Calculated properties

At the r2SCAN meta-GGA level, Li3CuZn5 in P-3m1 shows a density of 5.08 g/cm³, an energy above competing phases of 24 meV/atom, a cohesive energy of 1.95 eV/atom and a states at Fermi level of 0.37 per eV per atom.

According to r²SCAN+D4, lithium hexafluorogermanate (Li2GeF6) in P-31m has a volume of 9.5 Å³ per atom. Experimentally, Li2GeF6 (P321) has a volume of 10.48 Å³/atom (diffraction).

According to phonons alone in r²SCAN, at 300 K, Zr2NH2 in P-3m1 has a mean free path of electrons at 300 K in r2SCAN of 5.7 nm.

According to HSE06 hybrid DFT, CsBaBi in Pnma has a calculated band gap of 1.35 eV.

At the r2SCAN meta-GGA level, YAuPb in F-43m shows a density of 10.43 g/cm³, an energy above competing phases of -97 meV/atom, a cohesive energy of 4.28 eV/atom and a states at Fermi level of 0.034 per eV per atom.

At the r2SCAN meta-GGA level, thallous borohydride (TlBH4) in P6_3mc shows an energy of formation of -0.07 eV per atom.

At the HSE06 hybrid DFT level, CsHfOF3 in Pmmm shows a calculated band gap of 6.08 eV.

According to r2SCAN meta-GGA, ordered ThSb0.5P0.5 in R-3m has a phonon-limited resistivity at 300 K along the best direction in r2SCAN of 28.60 μΩ cm, a ratio of the highest to the lowest resistivity by direction in r2SCAN of 3.74, a phonon-limited resistivity at 77 K by Ziman's formula in r2SCAN of 7.17 μΩ cm, a rise of the phonon-limited resistivity with temperature at 300 K in r2SCAN of 0.354 % per K, a Drude lifetime of the electrons at 300 K in r2SCAN of 21.2 fs and a plasma energy in r2SCAN of 2.47 eV.

According to r2SCAN meta-GGA, Y3Ru4Zn7 in Immm has a volume of 17.5 Å³ per atom.

According to r2SCAN meta-GGA, ZrCuGe in Pnma has a density of 7.81 g/cm³, an energy above competing phases of 5 meV/atom, a cohesive energy of 5.13 eV/atom and a states at Fermi level of 0.40 per eV per atom.

At the r2SCAN meta-GGA level, RbKTeSe2 in Cm shows a density of 4.02 g/cm³, an energy above competing phases of 28 meV/atom and a cohesive energy of 2.74 eV/atom.

At the PBEsol with the coupling to phonons level, LiTc3Pt2 in P-6m2 shows a Sommerfeld coefficient γ of 23.74 mJ/(mol K²).

According to HSE06 hybrid DFT, rock-salt thallous iodide has a calculated least direct gap of 2.59 eV. Experiment gives TlI (Cmcm) a band gap of 2.87 eV (single crystal, 2 K, polarised reflectance).

At the r²SCAN+rVV10, from the optical spectrum level, YBiTe6 in Amm2 shows a plasma energy of the free electrons of 6.16 eV.

According to r²SCAN+rVV10, K2PtBi2 in Cmcm has a net moment of 0.00 μB per atom.

At the r2SCAN meta-GGA level, cubic boron monophosphide shows a shear modulus of 174 GPa and a Young's modulus of 388 GPa. When it is measured, the shear modulus is 136 GPa and the Young's modulus is 362 GPa (polycrystal, nanoindentation).

At the r2SCAN meta-GGA level, ThCo2Ir3 in P6/mmm shows a largest atomic moment of 1.63 μB, a magnetisation of 0.00 T, a size of the spin polarisation at Fermi level of 0.0 % and a lead of parallel spins over the best other order of -53 meV per magnetic atom.

At the r2SCAN meta-GGA level, W2Os2Al11 in P-1 shows an energy of formation of -0.31 eV per atom.

According to r2SCAN meta-GGA, Rb6OSe2 in P-3m1 has a least direct gap in r2SCAN, from whose bands the model starts of 2.22 eV.

At the HSE06 hybrid DFT level, Sr3SiO in C222_1 shows a net moment of 0.00 μB per atom.

At the r2SCAN meta-GGA level, La6MoO12 in R-3 shows a density of 6.12 g/cm³, an energy above competing phases of 8 meV/atom and a cohesive energy of 6.77 eV/atom.

According to r²SCAN, averaged at 300 K, AuReO4 in C2/c has a mean hole mass of 2.98 mₑ.

At the r²SCAN, from the Fermi surface level, ε-hafnium(II) hydride shows a mean plasma frequency of 4.10 eV.

At the r2SCAN meta-GGA level, In2TaMoS4 in P-6m2 shows a width of the clear window above the lowest plasmon of 0.00 eV, a width of the hyperbolic range of photon energy of 0.30 eV, a chroma C* of 14, a lightness L* of 64, a redness a* of -2 and a yellowness b* of -14.

At the optB86b-vdW level, Ge3As4 in I-42m shows a density of 5.27 g/cm³ and a states at Fermi level of 0.056 per eV per atom.

At the HSE06 hybrid DFT level, IrSbSe in Pmn2_1 shows a calculated least direct gap of 1.53 eV.

According to r2SCAN meta-GGA, ScNbB4 in P6/mmm has a spin polarisation of the current, negative for the minority spin of 0.0 %.

At the r2SCAN meta-GGA level, LuBe2Si2 in I4/mmm shows an energy of formation of -0.27 eV per atom.

According to r2SCAN meta-GGA, BaCu3Te3 in P6_3/m has an energy of formation of -0.56 eV per atom.

According to r2SCAN meta-GGA, Hg4Sb4O5Br6 in P2_1/c has a volume of 28.9 Å³ per atom.

At the isotropic Eliashberg theory in PBEsol level, ScRhH in P4/mmm shows a superconducting temperature by isotropic Eliashberg theory of 0.0 K.

According to r2SCAN meta-GGA, Ca3Ga2P4 in C2/c has an energy of formation of -1.05 eV per atom.